Task: estimate the r2SCAN+rVV10 result for Sc3TiMnP5 (space group P-6m2).
Answer: ΔH<sub>f</sub> -1.4 eV/atom

Q: What does r2SCAN with spin-orbit coupling in second variation give for Hf<sub>2</sub>FeAl<sub>3</sub> (space group Pmna)?
A: The orbital moment m<sub>L</sub> of the most magnetic atom calculated with r²SCAN is 0.074 μB.

Q: What does HSE06 give for Mg<sub>2</sub>HgCdTe<sub>4</sub> (space group R3m)?
A: The theoretical band-gap energy is 1.3 eV.

Task: estimate the r²SCAN result for In<sub>2</sub>HfO<sub>5</sub> (space group P1).
Answer: ΔH<sub>f</sub> -2.5 eV/atom

Task: estimate the r²SCAN result for the (0001) surface of Li6LaAs3 (space group R-3m) (remark: may be polar).
Answer: specific surface energy 0.8 J/m^2

Q: What does r2SCAN+U give for NiBF<sub>6</sub> (space group P-1) (remark: the magnetic order is undecided)?
A: The maximum atomic magnetic moment μ<sub>max</sub> is 1.70 μB, the saturation magnetisation μ_0M_s is 0.12 T and the energy advantage of parallel spin alignment over the best alternative arrangement is 0.0 meV per magnetic atom.

Task: estimate the r2SCAN+rVV10 result for Sc<sub>2</sub>SbTe<sub>3</sub> (space group Cm).
Answer: ΔH<sub>f</sub> -1.2 eV/atom

Task: estimate the r²SCAN result for V3Fe5Zn2 (space group P4mm).
Answer: density ρ 7.27 g/cm³, decomposition energy ΔE<sub>d</sub> (compound minus competing phases) 59 meV/atom, cohesive energy E<sub>c</sub> 4.09 eV/atom and N(E<sub>F</sub>) 0.53 per eV per atom

Task: estimate the r2SCAN+DMFT at 600 K with a fixed double counting result for D019 Ni<sub>3</sub>In (double counting: fixed, bands: r2scan, kelvin: 600).
Answer: magnetic-ion share of the DMFT DOS at the gap edge where that share is smaller (0 if gapless or if a wide band sets the gap) 0.00 %

Q: What does r2SCAN+D4 give for CN<sub>2</sub>S<sub>2</sub>Cl<sub>2</sub> (space group P2<sub>1</sub>/m)?
A: The mean atomic volume is 19 Å³ per atom.

Q: What does r2SCAN+rVV10 give for Ga(CO3)F (space group Pnnm)?
A: The density ρ is 3.74 g/cm³, the decomposition energy ΔE<sub>d</sub> (compound minus competing phases) is 40 meV/atom and the cohesive energy E<sub>c</sub> is 5.26 eV/atom.

Q: What does r²SCAN give for ZrIn<sub>2</sub> (space group I4<sub>1</sub>/amd)?
A: The ΔH<sub>f</sub> is -0.4 eV/atom.
In the lab, ZrIn2 (I41/amd) shows a formation enthalpy of -114.6 kJ/mol, or -0.3959 eV/atom (298 K, drop solution calorimetry in liquid aluminium).

Q: What does r2SCAN+U give for Mn<sub>2</sub>WO<sub>4</sub> (space group P2<sub>1</sub>/c)?
A: The theoretical band-gap energy is 1.9 eV.

Q: What does r²SCAN give for Zr<sub>2</sub>W<sub>3</sub>B<sub>3</sub> (space group P2/m)?
A: The magnetization M is 0.0 Bohr magnetons per atom.

Task: estimate the r²SCAN result for Cs<sub>3</sub>Li<sub>2</sub>InSn<sub>3</sub> (space group Pnma).
Answer: ΔH<sub>f</sub> -0.3 eV/atom

Q: What does r2SCAN+U give for Cu<sub>4</sub>NiO<sub>5</sub> (space group C2/c)?
A: The mean atomic volume is 10 Å³ per atom.

Q: What does diffusion Monte Carlo on cohesion (with LDA's fixed nodes, against r2SCAN) give for SiS2-type BeCl<sub>2</sub>?
A: The cohesive energy correction ΔE<sub>coh</sub> from diffusion quantum Monte Carlo is -0.06 eV/atom.

Q: What does r²SCAN give for BaCu3PSe5 (space group P63/mmc)?
A: The mean atomic volume is 25 Å³ per atom.

Q: What does r²SCAN give for the (20-1) surface of Ta4Mn5CoAl2 (space group C2/m)?
A: The specific surface energy is 2.6 J/m^2.

Q: What does PBEsol give for NaLa<sub>2</sub>Nb<sub>6</sub>W<sub>3</sub>Te<sub>3</sub>O<sub>36</sub> (space group P-3m1)?
A: The incompressibility is 73 GPa.

Task: estimate the r2SCAN+rVV10 result for Pd<sub>2</sub>O(SO<sub>4</sub>) (space group P2/m).
Answer: theoretical band-gap energy 0.0 eV

Task: estimate the r²SCAN result for Ag<sub>11</sub>Mg<sub>11</sub>Fe<sub>3</sub>AlO<sub>3</sub>F<sub>39</sub> (space group P3).
Answer: density ρ 5.09 g/cm³, decomposition energy ΔE<sub>d</sub> (compound minus competing phases) 32 meV/atom and cohesive energy E<sub>c</sub> 4.35 eV/atom

Task: estimate the r²SCAN result for V<sub>5</sub>O<sub>6</sub> (space group P-1).
Answer: magnetization M 0.0 Bohr magnetons per atom

Task: estimate the r2SCAN+U result for Co<sub>2</sub>VO<sub>5</sub> (space group Pnnm).
Answer: ΔH<sub>f</sub> -1.7 eV/atom